First-principles data

GGA-PBEsol run on orthorhombic TiTa2Sb (Ama2) finished: bulk modulus = 176 GPa
AM05 run on γ-TaNO finished: volume = 13.4 Å³/atom [measured: volume = 13.51 Å³/atom (diffraction)]
SevenNet-l3i5 (machine-learned potential) run on Hf2Mo (P-3m1) finished: bulk modulus = 129 GPa
r²SCAN run on rhombohedral ZnLaLuSiO6 (R3) (remark: doubtful: two programs disagree under PBEsol) finished: calculated smallest direct gap = 5.428 eV